Relaxed structures from a DFT study of Br on Se's site in As2Se3 (P21/c)

They can include metastable forms and reference structures, such as a clean host or a free molecule. Learned potentials proposed many of the starting structures, and made any amorphous part.

A periodic cell (As24BrSe35, charge -1), relaxed in r2SCAN+rVV10 with forces of up to 0.17 eV/Å left:
60
Lattice="0 9.9959 0 0.1042 0 12.0943 12.9675 0 0.0064" pbc="T T T"
As 3.73 6.745 0.131
As 12.383 6.75 0.146
As 8.035 6.793 0.087
Se 0.056 8.783 1.208
Se 4.36 8.79 1.195
Se 8.7 8.829 1.168
Se 2.166 1.968 1.463
Se 10.533 2.009 1.5
Se 6.341 2.066 1.471
Se 6.515 5.852 1.775
Se 2.201 5.875 1.85
Se 10.827 5.904 1.854
As 5.926 7.945 2.841
As 10.243 8.034 2.842
As 1.629 7.978 2.872
As 4.876 3.241 3.043
As 0.731 2.916 3.183
As 9.082 3.029 3.187
Br 0.104 0.781 4.192
Se 8.469 0.909 4.201
Se 4.722 0.719 4.581
Se 0.236 6.959 4.6
Se 4.528 6.969 4.568
Se 8.833 7.052 4.569
Se 6.413 3.891 4.723
Se 2.271 3.662 4.845
Se 10.81 3.775 4.757
As 6.774 1.693 5.784
As 2.987 1.637 5.995
As 5.909 8.279 6.146
As 1.667 8.19 6.185
As 10.233 8.303 6.152
As 10.667 2.054 6.379
Se 2.31 6.134 7.236
Se 10.881 6.231 7.194
Se 6.551 6.134 7.272
Se 8.707 3.222 7.446
Se 4.257 3.031 7.538
Se 12.595 3.01 7.569
Se 8.665 9.128 7.804
Se 0.14 9.053 7.882
Se 4.403 9.057 7.875
As 3.899 6.899 8.906
As 12.466 6.949 8.873
As 8.112 6.955 8.87
As 7.251 2.062 9.125
As 2.893 2.001 9.28
As 11.434 1.965 9.433
Se 6.666 4.18 10.114
Se 2.246 4.109 10.27
Se 10.908 4.089 10.416
Se 2.457 7.948 10.604
Se 6.732 7.998 10.599
Se 11.109 7.981 10.62
Se 0.144 1.148 10.942
Se 4.518 1.249 10.88
Se 8.667 1.196 10.866
As 0.803 3.185 12.002
As 9.252 3.23 11.995
As 5.175 3.318 11.957
